rigid-ion Morse (force field) gives Li2CaGeO4 (I-42m) a mean atomic volume of 11.0 Å^3/atom. Experimentally, it has a volume of 10.89 Å³/atom (diffraction).

PET-OMAD-S (machine-learned potential) gives defect chalcopyrite HgAl2Se4 (I-4) a second-order elastic constant C44 of 27.98 GPa, a Poisson's ratio from the Hill-averaged bulk and shear moduli of 0.268, a polycrystalline longitudinal sound velocity of 3.393 km/s, a polycrystalline shear wave velocity of 1.911 km/s and a Θ_D (elastic) of 215.6 K.